| formula | symmetry | case | theory | result | measured |
|---|---|---|---|---|---|
| tetragonal Sr2NiWO6 | - | neutral oxygen monovacancy, O-rich conditions | r²SCAN+U | formation energy E_f 5.69 eV | - |
| SrZn2N2 | P-3m1 | - | r2SCAN | calculated energy band gap 0.94 eV | band gap 1.6 eV (powder) |
| Cs4Ga2Se5 | No. 2 | - | HSE06 | calculated smallest direct gap 3.25 eV; calculated band-gap energy (incl. SOC) 3.22 eV | - |
| beta-CsBiS2 | No. 14 | - | a fit to the RPA's screening (on r²SCAN's bands) | range-separation parameter of the model dielectric function 1.16 Å⁻¹ | - |
| CuIn3As2Se2(100) surface | No. 115 | - | r2SCAN | H2 adsorption energy ΔE_ads in the molecular state from r2SCAN -0.06 eV | - |
| Ce2ThO6 | Immm | - | r2SCAN | volume per atom 13.8 Å³/atom | - |
| CsSnSbTe3 | No. 11 | light: sun, lifetime: 1, gap: G0W0, bands: semilocal | a photovoltaic cell's simulation (drift-diffusion, with G0W0's gap and AMSET on r²SCAN's bands) | PCE under solar illumination 11.6 %; open-circuit photovoltage under sunlight 0.51 V; J_sc/P_in under sunlight 317 mA/W; fill factor under solar illumination 71 % | - |
| Ti2ZnAl(203) surface | No. 123 | - | PBEsol | work function Φ 4.25 eV | - |